First-principles data

compound; space group; system; experimental value; functional; remark; result
wurtzite-derived Mg₂PN₃; -; -; -; LDA; doubtful: it includes the strain energy of another functional's geometry; formation energy from the elements -1.40 eV atom⁻¹
LaSO; I4/mmm, tetragonal; -; LaSO (Cmce): highest zone-centre phonon 498 cm⁻¹ (powder, Raman); r2SCAN; without LO-TO splitting; highest optical phonon frequency at Γ 501 cm⁻¹
SrCuGe; P63/mmc; +1.6% biaxial strain in the (11-20) plane; -; PBEsol; -; calculated energy band gap 0.00 eV
cotunnite hafnium dioxide; Pnma, orthorhombic; -3% strain along the [010] axis, no transverse cell relaxation; -; PBEsol; -; "strain energy E_s 10.97 meV/atom; applied uniaxial stress (σ > 0 for tension) -12.50 GPa"
Sn₂CAs₄; Aea2, orthorhombic; -; -; PET-OMat-S (machine-learned potential); -; average volume per atom 28.6 A^3/atom
Na₂Bi₂O₂SSe; P4mm, tetragonal; ε_[001] = -0.75%, uniaxial; -; PBEsol; -; "orientationally averaged electronic relative permittivity ε_r,∞ 8.370; n_∞ (orientational average) 2.893"
Pt3Se4S2; C2/m; -; -; r2SCAN+D3(BJ); -; calculated energy band gap 0.16 eV
InSnS3; P-31m; -; -; rVV10; -; "elastic modulus C44 1.10 GPa; Poisson's ratio ν_H in the Hill approximation 0.365"
KNaIn₂I₂Br₂; P2/m, monoclinic; -; -; PBEsol+SOC; -; calculated energy band gap 2.24 eV
Rb₂TeBr₄I₂; I4/m, tetragonal; -; -; SOGGA11; -; calculated energy band gap 2.28 eV
NaGeCl3; R3c; +2.25% biaxial strain in the (0001) plane; -; r2SCAN+D3(BJ)-ATM; -; calculated energy band gap 4.14 eV
GeAs₄STe₆; P3̄m1, trigonal; -; -; r2SCAN; doubtful: it includes the strain energy of another functional's geometry; formation energy from the elements 0.01 eV atom⁻¹
GaAl2P3; I-4m2; +1.2% uniaxial strain along [001]; -; PBEsol on HSE06 bands + spin-orbit coupling; -; "directionally averaged electron mobility at 300 K 488.2 cm² V⁻¹ s⁻¹; electron mobility μ_e in the loading direction at T = 300 K 622.7 cm² V⁻¹ s⁻¹; average electron mobility perpendicular to the stress at 300 K 420.9 cm² V⁻¹ s⁻¹; hole mobility μ_h at 300 K (averaged over directions) 174.4 cm² V⁻¹ s⁻¹; hole mobility along the stress direction at 300 K 157.6 cm² V⁻¹ s⁻¹; average hole mobility perpendicular to the stress at 300 K 182.8 cm² V⁻¹ s⁻¹"
HfSe2; R-3m; -1.5% biaxial strain in the (0001) plane; unstrained HfSe2 (1T, P-3m1): smallest direct gap 2.02 eV (reflectivity); LDA; doubtful: the gap is so narrow that the bands may be crossed or inverted; calculated minimum vertical band gap 1.260 eV
GaAlSb₂; Pmm2, orthorhombic; -; Al0.5Ga0.5Sb (alloy, F-43m): Knoop hardness 335 kgf/mm² (polycrystal); r2SCAN; -; "hole effective mass m_h* harmonically averaged over directions 0.131 m_0; Hill-averaged shear modulus G_H 33.48 GPa; Hill-averaged Young's modulus 83.46 GPa; Poisson's ratio ν_H in the Hill approximation 0.246; empirically predicted hardness H_V 5.056 GPa"
Ti₂CuGe; P4/mmm, tetragonal; +1% equibiaxial strain in (001); -; PBEsol; -; lowest zone-center optical phonon frequency (negative if imaginary) 112.2 cm⁻¹